Compound & Space group & Case & experiment & Functional & Remark & Result \\
\hline
V$_{2}$WFe & Fm$\bar{3}$m & - & - & GGA-PBEsol & - & softest optical mode frequency at q = 0 (negative if unstable) 232.8 cm⁻¹ \\
SnTe2 & Pa-3 & (110) surface, 10.6 Å film & - & HSE & - & calculated smallest valence-to-conduction band gap at the same k-point 0.997 eV \\
YAgSSe & P2$_{1}$ & - & - & HSE & - & calculated largest gap near E$_{F}$ 1.938 eV; calculated gap between the highest occupied and lowest unoccupied levels 1.938 eV \\
Heusler TiCu$_{2}$Al & - & In substituting for Al, 1-in-8 replacement & - & SevenNet-0 (machine-learned potential) & - & substitution energy 0.6 eV \\
Zr$_{3}$S$_{4}$Se$_{2}$ & P$\bar{3}$m1 & vanadium substituting for Zr (next to 6 S), doped with 16.7% vanadium & - & r²SCAN+D3(BJ) & - & a 3.670 Å; length of lattice vector c 17.58 Å; average nearest-neighbor distance at the 6-coordinate dopant site 2.443 Å; change in average atomic volume -3.698 % \\
CuAlSe$_{2}$ & P4$_{2}$/m & Cd substituting for Cu, 1-in-8 replacement & - & HLE16 & - & net spin magnetization integrated over the cell 0.996 Bohr magnetons; largest local magnetic moment (spin contribution) 0.315 Bohr magnetons \\
Sr$_{3}$Au$_{4}$Al$_{2}$ & C2/m & neutral Au self-interstitial, supercell size: 27 atoms & - & HSE & - & electronic DOS in a window of about ±0.4 eV centered on the Fermi energy 0.418 states/eV per atom \\
ZrNbW$_{2}$N$_{4}$ & P$\bar{6}$m2 & neutral W antisite on the Nb site, supercell size: 32 atoms & - & GGA-PBEsol & - & electronic DOS in a window of about ±0.4 eV centered on the Fermi energy 0.320 states/eV per atom \\
Nb$_{4}$Co$_{4}$SiGe$_{3}$ & P$\bar{4}$3m & - & - & HSEsol & doubtful & hole effective mass m$_{h}$* harmonically averaged over directions 0.576 mₑ \\
AuGaSe2 & I-42m & - & - & HISS & - & CBM effective mass 0.45 mₑ \\
Au5In2Sb2 & P-3m1 & (11-20) surface, 4.1 Å film & - & HISS & - & workfunction 4.8 eV \\
ZrTeS$_{4}$ & P2/m & - & - & rVV10 & without LO-TO splitting & ω$_{max}$(Γ) 302 cm⁻¹ \\
Ba2CaIn2Sb4 & C2/m & (010) surface, 10.2 Å film & - & r²SCAN & - & average distance from each atom to its closest neighbor 3.026 Å; z$_{max}$ − z$_{min}$ of the slab's atomic positions 8.424 Å; shortest interatomic distance 2.832 Å \\
Ba2ScRuO6 & Fm-3m & neutral O vacancy, 30-atom cell & - & GGA-PBEsol & not the ground state & electronic DOS in a window of about ±0.4 eV centered on the Fermi energy 0.281 states/eV per atom; spin polarization ratio near the Fermi energy -29.90 %; net spin magnetization integrated over the cell 8.991 Bohr magnetons; largest local magnetic moment (spin contribution) 1.781 Bohr magnetons \\
ScAlN$_{2}$ & Pmc2$_{1}$ & Fe substituting for Al, 1-in-8 replacement & - & r²SCAN & - & net spin magnetization integrated over the cell 5 Bohr magnetons; largest local magnetic moment (spin contribution) 3.800 Bohr magnetons \\
W$_{3}$SeS$_{4}$Te & Cm & - & - & HSE06+D3 & - & avg. distance from S to its 3 NNs 2.392 Å; avg. distance from Se to its 3 NNs 2.522 Å \\
Pt3Al & Pm-3m & Rh substituting for Al, 1 in 8 & - & r²SCAN & - & a 3.894 Å; average nearest-neighbor distance at the 12-coordinate dopant site 2.764 Å; change in average atomic volume 0.372 % \\
Ba$_{2}$PdSn$_{6}$ (10$\bar{1}$0) & P$\bar{3}$m1 & 5.9 Å thick & - & HSE & - & workfunction 3.2 eV \\
Ga$_{5}$Al$_{3}$As$_{4}$Sb$_{4}$ & Cm & Sn substituting for Sb (site 1 of 4), 1-in-8 replacement & - & HSE & - & calculated largest gap near E$_{F}$ 0.276 eV; calculated gap between the highest occupied and lowest unoccupied levels 0.000 eV \\
BaPt$_{2}$In (10$\bar{1}$0) & P6$_{3}$/mmc & 12.0 Å thick & - & r²SCAN & - & electronic DOS in a window of about ±0.2 eV centered on the Fermi energy 0.523 states/eV per atom \\
Sr$_{2}$CaAg$_{6}$ & - & (10$\bar{1}$0) slab, thickness ≈ 7 Å, indexed as {11-20} in the underlying hexagonal cell, Cu substituted for the outermost Ag & - & HSEsol & doubtful: the k-mesh, or the interpolation on it, may be too coarse & workfunction 3.1 eV \\
BaCu$_{2}$GeSe$_{4}$ & P3$_{1}$21 & - & optical gap 1.91 eV (at an unstated temperature) & HSE & - & calculated largest gap near E$_{F}$ 1.629 eV; calculated gap between the highest occupied and lowest unoccupied levels 1.629 eV \\
Ni2Cu7 & P-62m & Pd substituting for Cu (13-fold site), 7.14% Pd & - & HSE & - & electronic DOS in a window of about ±0.4 eV centered on the Fermi energy 0.334 states/eV per atom \\
Al3PAs2 & Cmc21 & - & - & GGA-PBEsol & - & softest optical mode frequency at q = 0 (negative if unstable) 73.85 cm⁻¹ \\